{"compound": "Fe2Ge3Si", "space_group": "Fmm2", "system": "+1.5% shear strain between [001] and [010]", "method": "PBEsol", "net spin moment [Bohr magnetons per atom]": 0.0}
{"compound": "Co2Cu4NiPt", "space_group": "P4mm, No. 99", "method": "LDA", "net spin moment [Bohr magnetons per atom]": 0.5}
{"compound": "MnCoPdNi", "space_group": "Pmm2", "method": "LDA", "net spin moment [Bohr magnetons per atom]": 1.4}
{"compound": "bcc Fe", "space_group": "Im-3m", "system": "-2% biaxial strain in the (001) plane", "method": "r²SCAN", "net spin moment [Bohr magnetons per atom]": 2.6, "expt.": "unstrained Fe (bcc, Im-3m): saturation moment per atom 2.2 μB"}
{"compound": "Li3Ni2O6Sb", "space_group": "C2/c, No. 15", "method": "PBEsol", "net spin moment [Bohr magnetons per atom]": 0.3}
{"compound": "K2Nb4O13V2", "space_group": "C2/m, No. 12", "method": "r²SCAN", "net spin moment [Bohr magnetons per atom]": 0.0}
{"compound": "CMnMoN", "space_group": "P-6m2, No. 187", "system": "+1.12% shear strain between [0001] and [1-100]", "method": "PBEsol", "net spin moment [Bohr magnetons per atom]": 0.4}
{"compound": "NbFeBi", "space_group": "F-43m", "system": "on the lattice of NbFeSb", "method": "PBEsol", "net spin moment [Bohr magnetons per atom]": 0.0}
{"compound": "Ni3Pd", "space_group": "Cmmm, No. 65", "method": "PW91", "net spin moment [Bohr magnetons per atom]": 0.6, "expt.": "Ni0.75Pd0.25 (alloy, Fm-3m): saturation moment per atom 0.59 μB"}
{"compound": "CrO6W", "space_group": "P4/mmm, No. 123", "system": "-1% biaxial strain in the (001) plane", "method": "PBEsol+U", "net spin moment [Bohr magnetons per atom]": 0.0}
{"compound": "NbReS2Se2", "space_group": "P3m1, No. 156", "method": "PBE+D3(BJ)", "net spin moment [Bohr magnetons per atom]": 0.0}
{"compound": "MnO3Pd", "space_group": "Pmma, No. 51", "method": "PBE+U", "net spin moment [Bohr magnetons per atom]": 0.0}
{"compound": "NbO8V3", "space_group": "Cmmm, No. 65", "system": "+2.25% shear strain between [001] and [100]", "method": "PBE", "net spin moment [Bohr magnetons per atom]": 0.3}
{"compound": "Fe2MnNi3", "space_group": "P2/m, No. 10", "system": "-2.25% biaxial strain in the (001) plane", "method": "AM05", "net spin moment [Bohr magnetons per atom]": 1.3}
{"compound": "La2Zn2CrO7", "space_group": "P-421m", "method": "r²SCAN", "net spin moment [Bohr magnetons per atom]": 0.2}
{"compound": "MoNbSe3Te", "space_group": "P3m1, No. 156", "method": "LDA", "net spin moment [Bohr magnetons per atom]": 0.0}
{"compound": "B4Ni15Y5", "space_group": "P4/mmm, No. 123", "method": "PBE", "net spin moment [Bohr magnetons per atom]": 0.0}
{"compound": "Al3O6Ti", "space_group": "R3, No. 146", "system": "+1.5% biaxial strain in the (0001) plane", "method": "LDA", "net spin moment [Bohr magnetons per atom]": 0.1}
{"compound": "Mn3O6Se", "space_group": "R3, No. 146", "method": "PBE", "net spin moment [Bohr magnetons per atom]": 0.7}
{"compound": "TaVSe5", "space_group": "I4mm", "method": "PBE", "net spin moment [Bohr magnetons per atom]": 0.1}
{"compound": "KCoF3", "space_group": "P4/mmm", "system": "-2% uniaxial strain along [100]", "method": "HSEsol", "net spin moment [Bohr magnetons per atom]": 0.0}
{"compound": "Hg2MnNiF10", "space_group": "P21/c", "method": "PBE+U", "net spin moment [Bohr magnetons per atom]": 0.4}
{"compound": "EuPbTe2", "space_group": "R-3m, No. 166", "method": "PBE", "net spin moment [Bohr magnetons per atom]": 1.7}
{"compound": "Fe3Mn", "space_group": "P4/mmm, No. 123", "method": "PBE", "net spin moment [Bohr magnetons per atom]": 1.8}
{"compound": "ReSe4W", "space_group": "P-6m2, No. 187", "system": "at 1 GPa", "method": "r2SCAN+rVV10", "net spin moment [Bohr magnetons per atom]": 0.1}
{"compound": "sodium chromite", "space_group": "C2/m, No. 12", "system": "-1.5% biaxial strain in the (001) plane", "method": "PBE+U", "net spin moment [Bohr magnetons per atom]": 0.0}
{"compound": "Co2GeSi", "space_group": "P4/mmm, No. 123", "method": "WC", "net spin moment [Bohr magnetons per atom]": 0.2}
{"compound": "CuH12N2O6Si", "space_group": "P-1, No. 2", "method": "r2SCAN+D3(BJ)", "net spin moment [Bohr magnetons per atom]": 0.0}
{"compound": "Sr3ZnV2O9", "space_group": "P-3m1", "method": "r²SCAN", "net spin moment [Bohr magnetons per atom]": 0.0}
{"compound": "ErHgSn", "space_group": "F-43m, No. 216", "method": "WC", "net spin moment [Bohr magnetons per atom]": 0.7}
{"compound": "vanadium monoxide", "space_group": "R-3m, No. 166", "system": "+1% uniaxial strain along [0001], other dimensions held", "method": "PBE", "net spin moment [Bohr magnetons per atom]": 0.0}
{"compound": "ReSe4Sn", "space_group": "P3m1, No. 156", "system": "at 1 GPa", "method": "LDA", "net spin moment [Bohr magnetons per atom]": 0.1}